Q: What does PET-OMAD-S (machine-learned potential) give for chalcopyrite CuInTe2?
A: The atomic volume is 30 A^3/atom.
When it is measured, the volume is 29.33 Å³/atom (diffraction).

Task: estimate the SevenNet-0 (machine-learned potential) result for Ga5N2As2Sb in No. 160.
Answer: atomic volume 20 A^3/atom

Task: estimate the LDA result for PVO4 in No. 141.
Answer: atomic volume 9 A^3/atom
Experimentally, PVO4 (Cmcm) has a volume of 10.65 Å³/atom (diffraction).

Task: estimate the PET-OMat-S (machine-learned potential) result for Cu10InSn in C2/m.
Answer: atomic volume 14 A^3/atom